{"compound": "BeGaAlSe4", "space_group": "I-4", "system": "-0.8% biaxial strain in the (001) plane", "method": "hybrid DFT (HSE06)", "calculated minimum direct band gap [eV]": 2.849, "energy difference ΔE with respect to the unstrained lattice [meV per atom]": 0.744, "average in-plane stress (tensile positive) [GPa]": -0.669}
{"compound": "ZnMg₂O₃", "space_group": "Immm", "method": "M06-HF", "calculated minimum direct band gap [eV]": 10.73}
{"compound": "Zn₃PbO₄", "space_group": "P4̄m2", "method": "DFT-PBEsol", "calculated minimum direct band gap [eV]": 0.779}
{"compound": "CdAg₂SiTe₄", "space_group": "I4̄2m", "method": "LDA+U", "remark": "doubtful: the gap is so narrow that the bands may be crossed or inverted", "calculated minimum direct band gap [eV]": 0.122}
{"compound": "Ga2Hf2O7", "space_group": "C2/m", "method": "hybrid DFT (HSE06)", "calculated minimum direct band gap [eV]": 4.555, "harmonic mean of the directional hole effective masses [m_e]": 1.697}
{"compound": "GaTlMg₂Li₂O₆", "space_group": "C2", "system": "(001) in-plane biaxial strain of +0.75%", "method": "hybrid DFT (HSE06)", "calculated minimum direct band gap [eV]": 3.489}
{"compound": "AgLi₄Cl₅", "space_group": "R3m", "system": "uniaxial [11̄00] strain of +2%", "method": "evGW0@r2SCAN", "calculated minimum direct band gap [eV]": 5.506}
{"compound": "1T-SnSe2", "space_group": "P-3m1", "system": "at 4 GPa", "experiment": "SnSe2 (CdI2 type, P-3m1) at ambient pressure: smallest direct gap 1.62 eV (single crystal, 300 K, forbidden direct transitions, optical absorption edge)", "method": "HSE06+D3(BJ)", "calculated minimum direct band gap [eV]": 1.730}
{"compound": "TiW₂S₅Te", "space_group": "Cm", "method": "MS1", "calculated minimum direct band gap [eV]": 0.426}
{"compound": "HgPSeS₂", "space_group": "C2/m", "system": "at the lattice parameters of ZnPSeS₂", "method": "r2SCAN+D3(BJ)", "calculated minimum direct band gap [eV]": 1.556}
{"compound": "half-Heusler SnIrTa", "experiment": "smallest direct gap 2.4 eV (powder, diffuse reflectance)", "method": "rev-vdW-DF2", "calculated minimum direct band gap [eV]": 1.538}
{"compound": "ZrS3", "space_group": "P21/m", "system": "-1.5% uniaxial strain along [010]", "experiment": "unstrained ZrS3 (ZrSe3 type, P21/m): smallest direct gap 2.57 eV (single crystal, E perpendicular to b, optical absorption)", "method": "HSE06+D3(BJ)", "calculated minimum direct band gap [eV]": 1.884, "energy difference ΔE with respect to the unstrained lattice [meV per atom]": 2.171, "stress along the uniaxial loading direction (positive for tension) [GPa]": -2.402}
{"compound": "Au3VTe4", "space_group": "P-43m", "system": "on the lattice of Ag3VTe4", "method": "HISS", "calculated minimum direct band gap [eV]": 1.317}
{"compound": "n = 2 Ruddlesden–Popper Ti₂Sr₃O₇", "system": "+1.5% shear, axes [100] and [001]", "method": "GW (G₀W₀@r2SCAN)", "calculated minimum direct band gap [eV]": 3.983}
{"compound": "Sr2BN2H", "space_group": "R-3m", "method": "M06-SX", "calculated minimum direct band gap [eV]": 4.238}
{"compound": "Cd₅Mg₃S₅Te₃", "space_group": "P3m1", "method": "TASK", "calculated minimum direct band gap [eV]": 1.283}
{"compound": "Al₃InP₂As₂", "space_group": "P4̄m2", "method": "DD-RSH-CAM", "calculated minimum direct band gap [eV]": 2.043}
{"compound": "SiC", "space_group": "P42/mnm", "system": "-3% uniaxial strain along [100], other dimensions held", "experiment": "unstrained SiC (cubic, F-43m): smallest direct gap 6.0 eV (300 K)", "method": "GW (G₀W₀@r2SCAN)", "calculated minimum direct band gap [eV]": 3.694}
{"compound": "BaGeAs₂O₈", "space_group": "C2/m", "system": "(001) in-plane biaxial strain of -2%", "method": "hybrid DFT (HSE06)", "calculated minimum direct band gap [eV]": 5.246}
{"compound": "monoclinic Cu2SiS3", "space_group": "Cc", "system": "+5.4% shear strain between [010] and [100]", "experiment": "unstrained Cu2SiS3 (Cc): band gap 2.56 eV (powder)", "method": "hybrid DFT (HSE06)", "calculated minimum direct band gap [eV]": 2.490, "energy difference ΔE with respect to the unstrained lattice [meV per atom]": 6.217, "shear stress component [GPa]": 2.060}
{"compound": "rock-salt barium monotelluride", "space_group": "Fm3̄m", "method": "GW (G₀W₀@PBE)", "calculated minimum direct band gap [eV]": 2.871}
{"compound": "niningerite (magnesium sulphide)", "method": "DD-RSH-CAM", "calculated minimum direct band gap [eV]": 5.237}
{"compound": "W₂SrO₆", "space_group": "C2/m", "system": "(001) in-plane biaxial strain of -0.5%", "method": "hybrid DFT (HSE06)", "calculated minimum direct band gap [eV]": 2.613, "energy difference ΔE with respect to the unstrained lattice [meV per atom]": 0.721, "average in-plane stress (tensile positive) [GPa]": -1.589}
{"compound": "BiSF", "space_group": "P6₃mc", "method": "hybrid DFT (HSE06)", "calculated minimum direct band gap [eV]": 2.671}
{"compound": "Si₂S₃O", "space_group": "C2", "system": "(010) in-plane biaxial strain of +3%", "method": "rSCAN", "calculated minimum direct band gap [eV]": 3.741}
{"compound": "GaY₄N₅", "space_group": "Immm", "method": "DFT (r2SCAN)", "calculated minimum direct band gap [eV]": 1.361}
{"compound": "wolframite indium orthotantalate", "system": "ε_biax = +1% in the (001) plane, all other strains zero", "method": "HSE12s", "calculated minimum direct band gap [eV]": 5.839, "energy difference ΔE with respect to the unstrained lattice [meV per atom]": 3.299, "average in-plane stress (tensile positive) [GPa]": 4.329}
{"compound": "Pb₂Tl₂S₃", "space_group": "C2/m", "system": "(001) in-plane biaxial strain of +2%", "method": "r2SCAN+rVV10", "calculated minimum direct band gap [eV]": 1.105}
{"compound": "elemental nitrogen", "space_group": "C2/c", "experiment": "N2 (Pa-3): optical gap 8.5 eV (film, 6 K, VUV absorption)", "method": "r2SCAN+D3(BJ)", "calculated minimum direct band gap [eV]": 7.864}
{"compound": "Zn3Se2Te", "space_group": "Imm2", "method": "hybrid DFT (HSE06)", "calculated minimum direct band gap [eV]": 2.067}
{"compound": "barium disulfide", "space_group": "I4/mcm", "method": "DD-r2SCANH", "calculated minimum direct band gap [eV]": 3.327}
{"compound": "CuCNS", "space_group": "P6₃mc", "experiment": "CuCNS (rhombohedral beta-CuCNS, R3m): smallest direct gap 3.84 eV (film, UV-vis absorption)", "method": "hybrid DFT (HSE06)", "calculated minimum direct band gap [eV]": 3.668}